Calculated properties

SbFeO3 (#161), opposite spins on successive (0001) layers by LAK => magnetization M 0.0 Bohr magnetons per atom
WReS4 (#187) by DFT (LDA) => magnetization M 0.0 Bohr magnetons per atom
RuNbO4 (Cmmm), -1.2% biaxial strain in the (001) plane by DFT-PBE => magnetization M 0.1 Bohr magnetons per atom
SrMn2V2O8 (#148) by DFT-r2SCAN => magnetization M 0.0 Bohr magnetons per atom
Cr5Te8 (#164), +2% (0001) biaxial strain, out-of-plane dimension fixed by DFT-PBE => magnetization M 1.1 Bohr magnetons per atom; vs measured: unstrained CrTe1.6 (alloy, C2/m): saturation moment per atom 0.9231 μB (saturation magnetization)
Li2MnO2 (#164) by SCAN => magnetization M 1.0 Bohr magnetons per atom
MnFePdNi5 (#71), (010) in-plane biaxial strain of +1.2% by DFT-PBEsol => magnetization M 1.2 Bohr magnetons per atom
CoCrS2I2, atomically thin sheet by DFT-HSE06 => magnetization M 0.5 Bohr magnetons per atom